DFT results

orthorhombic samarium platinum nickel phosphide (Sm$_{2}$PtNiP$_{2}$) (No. 26) by PBE => enthalpy of formation -1.27 eV/atom
tetragonal SnGeTe$_{2}$ (No. 123) by PBEsol (remark: doubtful) => elastic stiffness coefficient c$_{44}$ 21.74 GPa, Poisson's ratio (Voigt–Reuss–Hill average) 0.218, polycrystalline longitudinal sound velocity 3.892 km s⁻¹, speed of sound (shear waves, polycrystal) 2.336 km s⁻¹, Debye temperature derived from elastic moduli 252.2 K
monoclinic NiPt$_{3}$Ge$_{2}$Si$_{2}$ (No. 6), (001) in-plane biaxial strain of -1.5% by LDA => average DOS within approximately ±0.2 eV of the Fermi level 0.289 states/eV per atom
AsPS3 (C2/m), on the lattice of AsPSe3 by PET-OMAD-S+D3(BJ) (machine-learned potential) (remark: without LO-TO splitting) => highest Γ-point phonon frequency 454 cm-1
anatase HfO$_{2}$ by PBE => computed E$_{g}$ 4.37 eV [experiment: HfO2 (monoclinic, P21/c): band gap 6.0 eV (approximate)]
orthorhombic cesium gold silver chloride (CsAuAgCl$_{3}$) (No. 40), (001) in-plane biaxial strain of +2.4% by MACE-MPA-0 (machine-learned potential) => volume 37.0 A^3/atom
Sn4S5Te2Se, sheet, -0.5% biaxial strain in its plane by LDA => average DOS within approximately ±0.2 eV of the Fermi level 0.173 states/eV per atom, strain energy per atom 0.477 meV atom⁻¹, avg. in-plane σ$_{2D}$ (tension > 0) -0.403 N/m
2H-WSe$_{2}$, +1.5% shear deformation between [1$\bar{1}$00] and [0001] by PBE+D3(BJ) => hole effective mass (harmonic mean over directions) 0.830 mₑ, strain energy per atom 0.323 meV atom⁻¹, τ 0.350 GPa [experiment: WSe2 (single layer, P63/mmc): hole mass 0.54 m_e (monolayer, film, ARPES)]
orthorhombic TiGeO$_{4}$ (No. 65) by PBE (remark: without LO-TO splitting) => highest Γ-point phonon frequency 772 cm-1
cubic lead strontium titanium oxide (PbSrTi$_{2}$O$_{6}$) (No. 225) by MACE-MPA-0+D3(BJ) (machine-learned potential) => min. optical phonon freq. at Γ (imag. as negative) -122.3 cm-1
ScMnB3C (Pbam) by PBE => magnetic moment per atom 0.00 μB per atom
trigonal indium aluminum nitride (InAlN$_{2}$) (No. 156), -0.5% uniaxial strain parallel to [0001] by GW (G0W0 from PBE) => computed E$_{g}$ 1.95 eV [experiment: Al0.5In0.5N (alloy, wurtzite, P63mc): optical gap 2.56 eV (film, sputtered on sapphire, degenerate n-type 10^20-10^21 cm-3, Burstein-Moss shifted)]
MnCo2Ni (Pmma) by MEAM (force field) => bulk modulus B$_{0}$ 190 GPa
WGe (Pmma) by LDA (remark: doubtful) => mean magnitude of the group velocity on the Fermi surface 4.039 10⁵ m/s
C, nanosheet by LDA => vacuum work function 4.49 eV
orthorhombic ZrHfSi$_{2}$O$_{8}$ (No. 38), 3 GPa by PET-OMat-S+D3(BJ) (machine-learned potential) => volume 10.5 A^3/atom
chalcopyrite CdGeP2 (I-42d), +1.5% uniaxial strain along [100] by r2SCAN => unit-cell edge length c 10.76 Å, ρ 4.542 g/cm^3, ⟨d$_{NN}$⟩ 2.396 Å, shortest Cd–neighbor distance in the first coordination shell 2.572 Å, maximum first-shell bond length around cadmium 2.575 Å, average transverse strain -0.503 % [experiment: unstrained CdGeP2 (I-42d): a = 5.741, c = 10.775 Å; unstrained CdGeP2 (chalcopyrite, I-42d): density 4.48 g/cm³]
hexagonal SiGe (No. 194) by PBEsol => unit-cell parameter a 3.925 Å, unit-cell edge length c 12.83 Å, ρ 3.906 g/cm^3, ⟨d$_{NN}$⟩ 2.373 Å, shortest Ge–neighbor distance in the first coordination shell 2.403 Å, maximum first-shell bond length around germanium 2.475 Å
cubic intermetallic La$_{3}$Tl (No. 221), (001) in-plane biaxial strain of -1.2% by PBEsol => average DOS within approximately ±0.2 eV of the Fermi level 1.305 states/eV per atom, mean magnitude of the group velocity on the Fermi surface 2.932 10⁵ m/s, strain energy per atom 1.411 meV atom⁻¹, avg. in-plane stress (+ = tension) -0.720 GPa
trigonal lanthanum gadolinium oxide (LaGdO$_{3}$) (No. 156), (0001) in-plane biaxial strain of +2% by PW91 => magnetic moment per atom 1.40 μB per atom
monoclinic tin rhenium selenide (SnReSe$_{4}$) (No. 10), 0.5 GPa by r2SCAN+rVV10 => average DOS within approximately ±0.2 eV of the Fermi level 0.482 states/eV per atom, spin polarisation of the electronic states near the Fermi level -15.84 %, maximum local spin moment 0.647 μ_B
BN, nanosheet by PBE => unit-cell parameter a 2.511 Å, ⟨d$_{NN}$⟩ 1.450 Å, thickness t measured between outermost atomic centres 0.000 Å, shortest N–neighbor distance in the first coordination shell 1.450 Å, maximum first-shell bond length around nitrogen 1.450 Å
cubic intermetallic InIr (No. 221) by PET-OMat-S (machine-learned potential) => volume 17.2 A^3/atom
cubic intermetallic LiTaRu$_{2}$ (No. 225), using the LiWRu$_{2}$ cell parameters by r2SCAN => bulk modulus B$_{0}$ 233 GPa